Computed values

[DFT (PBEsol)] AgAuInSb (No. 156): resistivity ρ at 300 K = 12.8 uOhm cm
[revPBE+D3(BJ)] 3C-silicon carbide (No. 216), +2% axial strain in the [110] direction: directionally averaged hole effective mass (harmonic mean) = 0.500 m0, strain energy Es = 5.696 meV atom⁻¹, stress along the uniaxial loading direction (positive for tension) = 8.943 GPa; vs experimental value: unstrained SiC (3C, F-43m): hole mass 0.45 m_e
[DFT (PBEsol)] L12 scandium trialuminide: elastic stiffness constant C44 = 76.05 GPa, ν (Hill average) = 0.183, aggregate compressional wave velocity VP = 7.827 km s⁻¹, S-wave velocity of the polycrystalline material = 4.874 km s⁻¹, θD^el = 624.1 K; vs experimental value: Poisson's ratio 0.22 (L1_2, 298 K)
[DFT (PBEsol)] Ruddlesden-Popper strontium orthotitanate (No. 139), biaxially strained by -1% in the (001) plane: directionally averaged hole effective mass (harmonic mean) = 1.403 m0, strain energy Es = 2.605 meV atom⁻¹, average in-plane stress (tensile positive) = -2.923 GPa
[DFT (PBEsol)] InI (P63/mmc): atomic volume = 39.5 Å³/atom; vs experimental value: InI (Cmcm): volume 37.35 Å³/atom (diffraction)
[DFT (PBEsol)] cubic zinc sulfide, biaxially strained by +2.4% in the (001) plane: atomic volume = 19.5 Å³/atom; vs experimental value: unstrained ZnS (F-43m): volume 19.78 Å³/atom (diffraction)
[PET-OMAD-S (machine-learned potential)] α′-Ag3In (No. 221), at a pressure of 7.5 GPa (remark: without LO-TO splitting): top zone-centre optical mode = 187 1/cm
[PET-OMAD-S (machine-learned potential)] rock-salt lead sulfide: ν (Hill average) = 0.295, aggregate compressional wave velocity VP = 3.354 km s⁻¹, S-wave velocity of the polycrystalline material = 1.808 km s⁻¹, θD^el = 203.5 K; vs experimental value: Poisson's ratio 0.27 (cubic, polycrystal, 293 K), longitudinal speed of sound 3.65 km/s (from the elastic moduli and density), transverse speed of sound 1.9 km/s (300 K, ultrasonic pulse-echo), Debye temperature 227 K (200 K, calorimetric)
[MACE-MPA-0 (machine-learned potential)] B2 CuSc (No. 221): atomic volume = 17.3 Å³/atom; vs experimental value: volume 17.26 Å³/atom (diffraction)
[WC] Bi (bismuth) (No. 194): electronic DOS in a window of about ±0.4 eV centered on the Fermi energy = 0.620 states/eV per atom
[WC] In3Pt2 (No. 164): enthalpy of formation = -0.50 eV atom⁻¹
[vdW-DF2] B1 zirconium nitride, +1.5% axial strain in the [110] direction: atomic volume = 13.0 Å³/atom; vs experimental value: unstrained ZrN (Fm-3m): volume 11.99 Å³/atom (diffraction)
[DFT (PBEsol)] HfPt2Sn (No. 225), lattice fixed to that of HfNi2Sn: electronic DOS in a window of about ±0.2 eV centered on the Fermi energy = 0.455 states/eV per atom, average Fermi velocity = 6.569 10⁵ m/s
[CHGNet 0.3.0 (machine-learned potential)] nickeline (NiAs) (P63/mmc), -1.5% uniaxial strain along [0001]: strain energy Es = 0.894 meV atom⁻¹, stress along the uniaxial loading direction (positive for tension) = -1.344 GPa
[DFT-LDA] rock-salt barium oxide (No. 225): isotropic shear modulus μ (Hill approximation) = 40.68 GPa, isotropic Young's modulus in the Voigt–Reuss–Hill (VRH) scheme = 105.4 GPa, elastic stiffness constant C11 = 155.8 GPa, elastic stiffness constant C12 = 51.28 GPa, elastic stiffness constant C44 = 34.37 GPa, highest Gamma-point phonon wavenumber of the calculated cell = 168.1 1/cm; vs experimental value: shear modulus 35.55 GPa (rock salt, single crystal, 298 K, Hill average from single-crystal constants, ultrasonic pulse), C11 126.14 GPa (rock salt, 298 K), C12 48.1 GPa (single crystal, 293 K, ultrasonic), C44 35.5 GPa (single crystal, 293 K, ultrasonic)
[GW (G₀W₀@PBE)] BeSO4 (beryllium sulfate) (No. 82): calculated min. direct gap = 10.50 eV
[DFT (PBEsol)] delafossite CuAlO2 (R-3m), -1% biaxial strain in the (0001) plane: lattice constant a = 2.822 Å, lattice constant c = 16.98 Å, ρ = 5.211 g/cm³, average distance from each atom to its closest neighbor = 1.867 Å, shortest bond length from Al to its first coordination sphere = 1.898 Å, longest center-to-vertex distance in the Al coordination polyhedron = 1.898 Å; vs experimental value: unstrained CuAlO2 (delafossite, R-3m): a = 2.857, c = 16.939 Å; unstrained CuAlO2 (rhombohedral, R-3m): density 5.104 g/cm³ (X-ray)
[DFT (PBEsol)] AgGaRuTi (No. 119): ρ = 9.190 g/cm³, average distance from each atom to its closest neighbor = 2.656 Å, lattice constant a = 3.757 Å, lattice constant c = 8.362 Å, mean Ga-site bond distance (CN = 12) = 2.759 Å
[optB88-vdW] WC-type zirconium monosulfide: electronic DOS in a window of about ±0.2 eV centered on the Fermi energy = 0.128 states/eV per atom
[SevenNet-0 (machine-learned potential)] ordered LiI0.875Cl0.125 (No. 225): atomic volume = 26.2 Å³/atom
[GW (G₀W₀@PBE)] half-Heusler ScNiSb (F-43m), at 10 GPa: calculated Eg = 0.70 eV; vs experimental value: ScNiSb (F-43m) at ambient pressure: band gap 0.38 eV (Arrhenius fit of resistivity)
[Stillinger-Weber (force field)] zinc-blende cadmium sulfide, at a pressure of 1 GPa: atomic volume = 24.4 Å³/atom; vs experimental value: CdS (F-43m) at ambient pressure: volume 24.81 Å³/atom (diffraction)
[DFT (PBEsol)] LaRhSi3 (No. 107): resistivity ρ at 300 K = 27.8 uOhm cm
[r2SCAN meta-GGA] Mg2O6SiTi (No. 146) (remark: doubtful): electron band mass = 2.29 m0